Ge3C, (11-20) thin film, ca. 7 Å thick, outermost germanium exchanged for silicon | PBE | ionization energy 4.68 eV
orthorhombic TiGeO4 [No. 65], (100) surface plane, 9.6 Å thick film | RPBE | ionization energy 7.26 eV
trigonal ZrOS [No. 156], ultrathin sheet, thickness 1 layer | LDA (remark: doubtful) | ionization energy 5.09 eV
Au2O3 [Fdd2], (010) surface, 9.6 Å film | PBE+D4 | ionization energy 6.48 eV
trigonal KTlCl2 [No. 164], (10-10) surface plane, 15.0 Å thick film | PBE+D4 | ionization energy 6.07 eV
orthorhombic GeS, ultrathin sheet, 4 ML | rVV10 | ionization energy 5.12 eV; vs expt.: GeS (orthorhombic layered, Pnma): ionisation energy = 5.74 eV (XPS)
monoclinic Hf2ZrS6 [No. 12], ultrathin sheet, thickness 1 layer | HSE06@PBE | ionization energy 6.90 eV
AlGa3Se2S2, ultrathin sheet | PBE+D3(BJ) (remark: doubtful) | ionization energy 5.73 eV